Computed values

According to hybrid DFT (HSE06), CaMnF$_{6}$ (010) (C2/m) (slab thickness = 5.7 Å) has a VBM depth below vacuum of 10.19 eV.
At the r2SCAN+rVV10 level, the (110) surface of Fe4Pt (I4/m) (4.6 Å film) shows a DOS near E$_{F}$ (about ±0.2 eV) of 1.001 states/eV per atom, a degree of spin polarisation around E$_{F}$ of -68.97 % and a largest local magnetic moment (spin contribution) of 3.256 μB.
At the DFT (r2SCAN) level, cobalt monoboride (110) (I4$_{1}$/amd) (slab thickness = 4.1 Å) shows a calculated energy band gap of 0.00 eV. Experimentally, bulk CoB (Pnma) has a band gap of 0 eV (a metal, no gap).
At the DFT-PBEsol level, a (100)-oriented film of LaAu$_{2}$ZnAl (~8 Å thick, outermost Al replaced by Ge) shows a workfunction of 3.72 eV.
According to DFT (LDA), Ti$_{2}$Br$_{4}$ICl (Pm) (remark: doubtful: it includes the strain energy of another functional's geometry) has an energy relative to the composition-weighted average of TiBr$_{2}$I and TiBr$_{2}$Cl in their Ama2 forms of 3.857 meV atom⁻¹.
At the hybrid DFT (HSE06) level, a neutral vanadium vacancy (Vac$_{\mathrm{V}}$) in VCr$_{3}$ (Cmcm) (32-site supercell, μ_V at the V-rich limit) (remark: doubtful: it includes the strain energy of another functional's geometry) shows a ΔE$_{f}$ of 4.53 eV.
According to hybrid DFT (HSE06), CuAgIn$_{2}$Sb$_{2}$S$_{8}$ (Imm2) has a DOS near E$_{F}$ (about ±0.4 eV) of 0.253 states/eV per atom and an energy relative to the composition-weighted average of AgInSbS$_{4}$ and CuInSbS$_{4}$ in their Imma forms of 4.948 meV atom⁻¹.
According to AM05, Zn-site Ga (Ga$_{\mathrm{Zn}}$) (12-fold site) in Hf$_{3}$Zn$_{3}$N (Fd-3m) (1 of 12 replaced) (remark: doubtful: it includes the strain energy of another functional's geometry) has a substitution energy of -0.40 eV.
According to DFT (r2SCAN), a neutral Se-on-Au antisite (6-fold site) in ScAuOSe (P21) (32-atom cell) (remark: doubtful: the cell, or its vacuum, may be too small for this result) has a total spin magnetic moment of the cell of 0.331 μB and a largest local magnetic moment (spin contribution) of 0.078 μB.
According to mBEEF, HfCoAl$_{2}$ (001) (Cmcm) (slab thickness = 6.6 Å) has a DOS near E$_{F}$ (about ±0.2 eV) of 0.699 states/eV per atom.
According to DFT-PBEsol, the (001) surface of CoGeTe (Pbca) (16.5 Å film) has an E$_{surf}$ of 0.92 J/m2.
At the DFT-PBEsol level, a (110)-oriented film of ZrTaC (about 9 Å thick, orientation given in the ordered crystal's axes, with silicon in place of the outermost carbon) shows a workfunction of 3.87 eV.
According to OFR2, a (001)-oriented film of Au$_{2}$Cu (~11 Å thick, outermost Au replaced by Ag) has a workfunction of 4.31 eV.
According to MACE-MPA-0 (machine-learned potential), Sc$_{3}$ZnAl$_{3}$Ge$_{2}$ (10-10) (P-62m) (slab thickness = 5.9 Å) has an E$_{surf}$ of 1.18 J/m2.
At the hybrid DFT (HSE06) level, Pt$_{4}$AgCu$_{5}$ (101) (P4/mmm) (slab thickness = 10.8 Å) (remark: doubtful: it includes the strain energy of another functional's geometry) shows an E$_{surf}$ of 1.63 J/m2.
According to PET-OMat-S (machine-learned potential), a neutral N vacancy (V$_{\mathrm{N}}$) (site 1 of 3) in Ga$_{6}$Al$_{2}$N$_{3}$As$_{5}$ (P1) (32-atom supercell, referenced to the pure elements) has a ΔE$_{f}$ of 1.52 eV.
At the PET-MAD-S 1.6 (machine-learned potential) level, Al$_{4}$Si (I4/m) shows an average volume per atom of 15.5 Å^3/atom.
At the SCAN+rVV10 level, a neutral Ga vacancy (V$_{\mathrm{Ga}}$) (site 2 of 3) in Ga$_{3}$Al$_{3}$PAs$_{5}$ (P1) (calculated in a cell of 24 atoms) (remark: doubtful: the moment doesn't fit the electron count, so bands are partly filled on this k-mesh) shows a total spin magnetic moment of the cell of 0.667 μB and a largest local magnetic moment (spin contribution) of 0.205 μB.
At the DFT (r2SCAN) level, calcium ruthenium trioxide (11-20) (R-3c) (slab thickness = 11.0 Å) shows a calculated energy band gap of 0.00 eV. Measurements on bulk CaRuO3 (Pnma) find a band gap of 0 eV (a metal, no gap).
At the HSE12s level, Sc-site Al (Al$_{\mathrm{Sc}}$) (site 1 of 2) in YSc$_{2}$N$_{3}$ (Pmmn) (1 of 8 replaced) shows a calculated max. energy gap near E$_{F}$ of 1.179 eV and a calculated HOMO-LUMO energy gap ΔE$_{HL}$ of 1.179 eV.
According to revPBE0, O-site As (As$_{\mathrm{O}}$) (site 2 of 2) in trirutile-type magnesium tantalate (1 of 24 replaced) has a calculated max. energy gap near E$_{F}$ of 2.515 eV, a calculated HOMO-LUMO energy gap ΔE$_{HL}$ of 2.515 eV, a total spin magnetic moment of the cell of 1 μB and a largest local magnetic moment (spin contribution) of 0.431 μB. Measurements on MgTa2O6 (P42/mnm) find an optical gap of 4.28 eV (at an unstated temperature, from the absorption edge in transmission, on a single crystal).
According to HSE06+D3(BJ), Se substituting for Br in YHBrI (P63mc) (1 in 8) has a calculated HOMO-LUMO energy gap ΔE$_{HL}$ of 0.432 eV.
According to DFT-PBEsol, Co$_{7}$Pt$_{3}$ (C2/m) (remark: without LO-TO splitting) has a highest-frequency Γ mode without LO–TO splitting of 254 cm⁻¹.
According to hybrid DFT (HSE06), Al-site Fe (Fe$_{\mathrm{Al}}$) in WAlO$_{4}$ (C2/m) (1 of 8 replaced) (remark: doubtful: the cells may differ in a second way, such as a distortion that only some of them made, so their differences needn't come from the stated change) has a calculated max. energy gap near E$_{F}$ of 0.979 eV and a calculated HOMO-LUMO energy gap ΔE$_{HL}$ of 0.979 eV.